First-principles data

At the PET-OMAD-S (machine-learned potential) level, 2H-YCuO₂ shows a mean atomic volume of 15.0 Å3/atom. According to MACE-MPA-0 (machine-learned potential), Zr₂CoAl₈ (P4/mmm) has an enthalpy of formation of -0.50 eV atom⁻¹. At the PBEsol+SOC level, VCo3 (Pm-3m) shows a calculated bandgap energy of 0.00 eV. According to PBEsol, TaMo2Si2C5 (P3m1) has an enthalpy of formation of 0.17 eV atom⁻¹. At the r2SCAN level, ordered Hf₀.₂₅Ti₀.₇₅Sn₂ (P422) shows a density of 7.390 g/cm3, a mean nearest-neighbour distance of 2.882 Å, a unit-cell parameter a of 6.965 Å, a lattice parameter c of 5.891 Å, an avg. distance from Hf to its 10 NNs of 2.958 Å and an avg. distance from Ti to its 10 NNs of 2.908 Å. At the PBEsol level, W₂AlGaS₈ (Cm) shows a density of states within about 0.4 eV of the Fermi energy of 0.190 states/eV per atom, a Voigt–Reuss–Hill shear modulus of 44.18 GPa, an isotropic Young's modulus in the Voigt–Reuss–Hill (VRH) scheme of 107.6 GPa, a maximum zone-centre vibrational frequency of the computational cell of 435.8 cm-1, a formation energy referenced to the C2/m phases of WAlS₄ and WGaS₄ of 1.129 meV per atom and a ν_VRH of 0.218. According to LDA, Ag₅Au (Pmmm) has a mean atomic volume of 16.2 Å3/atom. At the r2SCAN level, Mg₂NiCu (P4/mmm) shows an electron-phonon resistivity at 300 K of 5.8 μΩ-cm. According to PBEsol, antiperovskite Sr3PbO (Pm-3m) (+1% biaxial strain in the (110) plane) has a mean atomic volume of 27.2 Å3/atom. When unstrained Sr3PbO (Pm-3m) is measured, the volume is 27.32 Å³/atom (diffraction). According to LDA, Hf₂ZrS₃Se₃ (P3m1) (at 2 GPa) (remark: doubtful: the gap is so narrow that the bands may be crossed or inverted) has a calculated bandgap energy of 0.12 eV. According to rVV10, Bi3AsSe6 (R3m) (+1% biaxial strain in the (0001) plane) (remark: without LO-TO splitting) has a highest Γ-point phonon frequency of 186 cm-1. According to N12, ZrHfZn (I4mm) has a calculated bandgap energy of 0.00 eV. According to TPSS, Ga2In2N3As (Cm) has a density of states within about 0.2 eV of the Fermi energy of 0.113 states/eV per atom. At the PBEsol level, YBO₂Se (Cmc2₁) shows an enthalpy of formation of -2.51 eV atom⁻¹. According to r2SCAN, HfZnGa₂ (P4/mmm) (on the lattice of TiZnGa2) has a mean nearest-neighbour distance of 2.749 Å and a ⟨d⟩ from the Hf site to its 12 NNs of 2.759 Å. According to r2SCAN, CdZr₂N (R3m) has a calculated bandgap energy of 0.00 eV. According to PBEsol+DMFT, Li3RhO4 (Cmmm) (+1% biaxial strain in the (010) plane) has a max. long-lived d moment (PM state) of 1.134 Bohr magnetons and a maximum short-time (τ = 0) d-shell moment of 1.716 Bohr magnetons. At the PET-OMat-S (machine-learned potential) level, NiSiGe (Pmn2₁) shows a lowest zone-center optical phonon frequency (negative if imaginary) of 56.17 cm-1. At the HSE06 level, KGaSnS₄ (I4̄) shows a mean atomic volume of 28.9 Å3/atom. According to SCAN+rVV10, NiCuSb2 (P-3m1) (+2% biaxial strain in the (11-20) plane) has a density of states within about 0.2 eV of the Fermi energy of 0.357 states/eV per atom, a mean Fermi velocity ⟨vF⟩ of 7.689 10⁵ m/s, an E_strained − E_unstrained of 6.212 meV per atom and a mean in-plane normal stress in the tension-positive convention of 2.967 GPa. According to r2SCAN, HfZrO4 (Pmn21) (-3% uniaxial strain along [100]) (remark: without LO-TO splitting) has a highest Γ-point phonon frequency of 707 cm-1. At the HSE06 level, cubic perovskite BaMoO₃ (+0.5% uniaxial strain along [001]) (remark: without LO-TO splitting) shows a highest Γ-point phonon frequency of 546 cm-1. At the PBEsol level, B3 BeTe (-0.5% uniaxial strain along [001]) shows a mean atomic volume of 22.0 Å3/atom. According to r2SCAN, WAl₂ (Cmcm) (at 1.5 GPa) (remark: without LO-TO splitting) has a highest Γ-point phonon frequency of 434 cm-1.